Computed values

When cobalt tantalum telluride (CoTaTe₂) (No. 14) is calculated with r2SCAN+rVV10, the atomic volume is 22.8 Å³ per atom. Measurements on CoTaTe2 (P21/c) find a volume of 22.21 Å³/atom (298 K, diffraction).

When Hf₉C₂N₈ (No. 2) is calculated with DFT (r2SCAN), the atomic volume is 12.3 Å³ per atom.

We ran DFT (PBEsol) on TiB2 (I41/amd) and found that its atomic volume is 8.3 Å³ per atom. In experiments on TiB2 (P6/mmm), the volume is 8.59 Å³/atom (diffraction).

When AlZr₂O₄(AsO₄) (No. 82) is calculated with DFT (r2SCAN), the atomic volume is 10.3 Å³ per atom.

When LiAsF6 (R-3) is calculated with DFT (r2SCAN), the atomic volume is 11.6 Å³ per atom.

When Be₂BPN₄ (No. 31) is calculated with r2SCAN+rVV10, the atomic volume is 7.2 Å³ per atom.

We ran DFT (r2SCAN) on GdPSe (Pnma) and found that its atomic volume is 21.9 Å³ per atom.

When TiAsTe₄ (No. 8) is calculated with vdW-DF-cx, the atomic volume is 26.4 Å³ per atom.

When HfTi₃GeSi₇ (No. 2) is calculated with DFT (r2SCAN), the atomic volume is 14.7 Å³ per atom.

We ran r2SCAN+rVV10 on AsTe₃ (No. 1) and found that its atomic volume is 34.1 Å³ per atom.

When sodium gallium tin phosphide (NaGaSnP₂) (No. 160) is calculated with r2SCAN+rVV10, the atomic volume is 23.3 Å³ per atom.

We ran r2SCAN+rVV10 on ScHfAsP (No. 160) and found that its atomic volume is 18.9 Å³ per atom.

We ran r2SCAN+rVV10 on calcium lead sulfide (Ca₃PbS₄) (No. 214) and found that its atomic volume is 23.8 Å³ per atom.

We ran r2SCAN+U+rVV10 on KNa₃Ni₈Co₄O₁₆ (No. 65) and found that its atomic volume is 9.3 Å³ per atom.

When Sn₂(OH)Cl₂F₃ (No. 12) is calculated with r2SCAN+rVV10, the atomic volume is 17.6 Å³ per atom.

When hexagonal YAlO3 (P63/mmc) is calculated with DFT (r2SCAN), the atomic volume is 11.8 Å³ per atom. When it is measured, the volume is 12.34 Å³/atom (diffraction).

When potassium sodium gallium oxide (KNaGa₂O₄) (No. 7) is calculated with hybrid DFT (HSE06), the atomic volume is 14.5 Å³ per atom.

When Hf2Ti6N8Te (Cmmm) is calculated with DFT (r2SCAN), the atomic volume is 13.3 Å³ per atom.

When Sc2Zr10Ga4C7Br (R-3m) is calculated with DFT (PBEsol), the atomic volume is 15.9 Å³ per atom.

When Zr₂TeO₆ (No. 14) is calculated with DFT (r2SCAN), the atomic volume is 12.7 Å³ per atom.

We ran DFT (PBEsol) on the Mg-Ti-Pt compound MgTiPt₂ (No. 225) and found that its atomic volume is 15.4 Å³ per atom.

When niobium cobalt silicide (Nb₂CoSi₂) (No. 71) is calculated with DFT (r2SCAN), the atomic volume is 14.0 Å³ per atom.

When Ta2Au2C (P-3m1) is calculated with DFT (r2SCAN), the atomic volume is 15.5 Å³ per atom.

We ran DFT (r2SCAN) on Cs₃W₂Si₂N₈ (No. 122) and found that its atomic volume is 18.7 Å³ per atom.

We ran DFT (r2SCAN) on Zr₃₀BeIn₄CBi₁₈ (No. 162) and found that its atomic volume is 22.6 Å³ per atom.

When Ba₆In₂O₈(O₂) (No. 87) is calculated with DFT (r2SCAN), the atomic volume is 19.1 Å³ per atom.

When indium gallium tantalum telluride (InGaTa₄Te₄) (No. 10) is calculated with DFT (r2SCAN), the atomic volume is 28.0 Å³ per atom.

When CsZn2AlTe4 (P3221) is calculated with HSE06+D3, the atomic volume is 31.0 Å³ per atom.

When copper tungsten oxide (Cu₃W₂O₈) (No. 2) is calculated with DFT (r2SCAN), the atomic volume is 11.8 Å³ per atom.

We ran DFT (r2SCAN) on triiron silicide (Fe₃Si) (No. 139) and found that its atomic volume is 11.5 Å³ per atom. As measured, Fe3Si (Fm-3m) has a volume of 11.24 Å³/atom (diffraction).

When magnesium titanium rhenium nitride (Mg₄Ti₁₅ReN₂₀) (No. 10) is calculated with DFT (r2SCAN), the atomic volume is 9.5 Å³ per atom.

When Sc₂BO₂ (No. 166) is calculated with DFT (r2SCAN), the atomic volume is 10.9 Å³ per atom.